Calculated properties

According to DFT-HSE06, Mg2Cd5Te7 (R3m) has a cell parameter a of 4.622 angstrom, a c of 79.09 angstrom, a density of 5.119 g cm⁻³, an average nearest-neighbor distance of 2.821 angstrom, a shortest Cd nearest-neighbour distance of 2.835 angstrom and a longest Cd–neighbour distance in the first coordination sphere of 2.846 angstrom.
At the DFT-r2SCAN level, CrTiF5 (Immm) shows a cell parameter a of 3.879 angstrom, a lattice parameter b of 6.435 angstrom, a c of 7.736 angstrom, a density of 3.352 g cm⁻³ and an average nearest-neighbor distance of 1.947 angstrom.
At the DFT-PBEsol level, L10 VRh shows a cell parameter a of 2.701 angstrom, a c of 3.617 angstrom, a density of 9.681 g cm⁻³ and an average nearest-neighbor distance of 2.630 angstrom. Measurements on it find a = 2.749, c = 3.595 Å (diffraction).
According to HSE06+D3, C3H3BrN2O3 (P2_1/m) (under 2 GPa pressure) has a cell parameter a of 6.465 angstrom, a lattice parameter b of 6.004 angstrom, a c of 6.914 angstrom, a density of 2.511 g cm⁻³, an average nearest-neighbor distance of 1.268 angstrom and a shortest Br nearest-neighbour distance of 1.826 angstrom.